First-principles data

[DFT-r2SCAN] Mn₂Nd₂BaO₇ in I4/mmm, No. 139 (remark: 4f moments left out; the magnetic order is undecided): largest atomic moment = 3.37 μB, magnetisation = 0.60 T, size of the spin polarisation at Fermi level = 100 %, lead of parallel spins over the best other order = 0.0 meV per magnetic atom
[r2SCANh] V3MoO6 in R3: largest atomic moment = 1.55 μB, magnetisation = 0.00 T, lead of parallel spins over the best other order = -93 meV per magnetic atom
[DFT-r2SCAN] Cr₃Sr₅F₁₉ in P1, No. 1 (remark: the magnetic order is undecided): largest atomic moment = 2.38 μB, magnetisation = 0.28 T, lead of parallel spins over the best other order = 0.0 meV per magnetic atom
[DFT-r2SCAN] Zr3V2Ge3 in P63/mcm: largest atomic moment = 1.51 μB, magnetisation = 0.00 T, size of the spin polarisation at Fermi level = 0.00 %, lead of parallel spins over the best other order = -120 meV per magnetic atom
[r2SCAN+U] VSnO₄ in I4₁md, No. 109: largest atomic moment = 0.84 μB, magnetisation = 0.00 T, lead of parallel spins over the best other order = -1 meV per magnetic atom
[DFT-r2SCAN] MnRh₂Sb in I4/mmm, No. 139: largest atomic moment = 3.97 μB, magnetisation = 0.85 T, size of the spin polarisation at Fermi level = 5 %, lead of parallel spins over the best other order = 16 meV per magnetic atom
[DFT-r2SCAN] Mo₂Ca₃O₇ in Cmc2₁, No. 36: largest atomic moment = 0.87 μB, magnetisation = 0.00 T, lead of parallel spins over the best other order = -117 meV per magnetic atom
[DFT-HSE06] NiSO4 in Cmcm: largest atomic moment = 1.74 μB, magnetisation = 0.00 T, lead of parallel spins over the best other order = -8 meV per magnetic atom [experimental value: ordered moment 2.1 μB (CrVO4 type, for Ni, neutron diffraction)]
[r2SCAN+U] Ge₂Mo₂O₇ in C2/m, No. 12: largest atomic moment = 1.79 μB, magnetisation = 0.00 T
[DFT-r2SCAN] Co₂MgLu₃ in P4/mmm, No. 123: largest atomic moment = 1.34 μB, magnetisation = 0.11 T, size of the spin polarisation at Fermi level = 45 %, lead of parallel spins over the best other order = 11 meV per magnetic atom
[DFT-r2SCAN] Sn₁₁GaMn₁₂Zr₂ in P6̄m2, No. 187: largest atomic moment = 3.65 μB, magnetisation = 0.00 T, size of the spin polarisation at Fermi level = 0.00 %, lead of parallel spins over the best other order = -17 meV per magnetic atom
[DFT-r2SCAN] GaCo₅Mn₄ in P4/mmm, No. 123: largest atomic moment = 3.15 μB, magnetisation = 0.00 T, size of the spin polarisation at Fermi level = 0.00 %, lead of parallel spins over the best other order = -6.1 meV per magnetic atom
[DFT-r2SCAN] NiMn₃P₂ in Pmc2₁, No. 26: largest atomic moment = 3.69 μB, magnetisation = 0.77 T, size of the spin polarisation at Fermi level = 65 %, lead of parallel spins over the best other order = -79 meV per magnetic atom
[DFT-r2SCAN] Mn3Al5 in I4/mmm: largest atomic moment = 3.16 μB, magnetisation = 0.29 T, size of the spin polarisation at Fermi level = 24 %, lead of parallel spins over the best other order = -41 meV per magnetic atom
[r2SCAN+rVV10] NaCeSe2 in R-3m (remark: the magnetic order is undecided): largest atomic moment = 1.01 μB, magnetisation = 0.11 T, lead of parallel spins over the best other order = 0.0 meV per magnetic atom
[DFT-r2SCAN] kagome-staircase V₂Ni₃O₈ (remark: the magnetic order is undecided): largest atomic moment = 1.61 μB, magnetisation = 0.17 T, lead of parallel spins over the best other order = -2 meV per magnetic atom [experimental value: ordered moment 2.4 μB (single crystal, for Ni, 0.1 K, single-crystal neutron diffraction)]
[r2SCANh] Ba3Fe2O6 in I4/mmm: largest atomic moment = 3.71 μB, magnetisation = 0.00 T, lead of parallel spins over the best other order = -177 meV per magnetic atom
[DFT-r2SCAN] SmMnO3 in Pnma (remark: 4f moments left out): largest atomic moment = 3.24 μB, magnetisation = 0.00 T, lead of parallel spins over the best other order = -6 meV per magnetic atom
[DFT-HSE06] Y2Mn2O7 in Fd-3m: largest atomic moment = 2.69 μB, magnetisation = 0.58 T, lead of parallel spins over the best other order = 5 meV per magnetic atom [experimental value: saturation moment per atom 0.4818 μB (powder, 5 K, magnetization versus field)]
[r2SCAN+U] orthorhombic V₂Mn₃O₈ (remark: the magnetic order is undecided): largest atomic moment = 4.16 μB, magnetisation = 0.38 T, lead of parallel spins over the best other order = -18 meV per magnetic atom [experimental value: ordered moment 3.9 μB (for Mn, 3.04 K, neutron powder diffraction)]
[DFT-r2SCAN] Mn₂TaB₄ in Immm, No. 71: largest atomic moment = 2.36 μB, magnetisation = 0.878 T, size of the spin polarisation at Fermi level = 19 %, lead of parallel spins over the best other order = 61 meV per magnetic atom
[DFT-r2SCAN] FeS₂Cl₅ in P1, No. 1: largest atomic moment = 3.74 μB, magnetisation = 0.00 T, lead of parallel spins over the best other order = -2 meV per magnetic atom
[DFT-r2SCAN] BaGdSb in P4/nmm: largest atomic moment = 7.74 μB, magnetisation = 0.95 T, size of the spin polarisation at Fermi level = 52 %, lead of parallel spins over the best other order = 8 meV per magnetic atom
[DFT-r2SCAN] NiCo₃ in P6₃/mmc, No. 194: largest atomic moment = 1.94 μB, magnetisation = 1.67 T, size of the spin polarisation at Fermi level = 48 %, lead of parallel spins over the best other order = 122 meV per magnetic atom
[DFT-HSE06] CrTi2O5 in C2/c: largest atomic moment = 2.44 μB, magnetisation = 0.28 T, lead of parallel spins over the best other order = -12 meV per magnetic atom
[DFT-r2SCAN] Ta₂Ni₄O₉ in Pbcn, No. 60: largest atomic moment = 1.61 μB, magnetisation = 0.00 T, lead of parallel spins over the best other order = -22 meV per magnetic atom
[DFT-r2SCAN] CoTa₂B₂ in Immm, No. 71: largest atomic moment = 0.66 μB, magnetisation = 0.00 T, size of the spin polarisation at Fermi level = 0.00 %, lead of parallel spins over the best other order = -12 meV per magnetic atom
[DFT-r2SCAN] CsCl-type CoSi in Pm3̄m, No. 221: largest atomic moment = 0.97 μB, magnetisation = 0.51 T, size of the spin polarisation at Fermi level = 41 %, lead of parallel spins over the best other order = 61.2 meV per magnetic atom
[DFT-r2SCAN] Al₃FeY₂ in R3̄m, No. 166: largest atomic moment = 2.86 μB, magnetisation = 0.27 T, size of the spin polarisation at Fermi level = 19 %, lead of parallel spins over the best other order = 14 meV per magnetic atom
[r2SCAN+U] AuCuF₅ in P1̄, No. 2: largest atomic moment = 0.80 μB, magnetisation = 0.00 T, lead of parallel spins over the best other order = -50 meV per magnetic atom
[r2SCAN+U] Ni2O(SO4) in I41/amd: largest atomic moment = 1.69 μB, magnetisation = 0.00 T, lead of parallel spins over the best other order = -2 meV per magnetic atom
[DFT-r2SCAN] AlFeNb in Amm2, No. 38: largest atomic moment = 2.43 μB, magnetisation = 0.26 T, size of the spin polarisation at Fermi level = 25 %, lead of parallel spins over the best other order = -37 meV per magnetic atom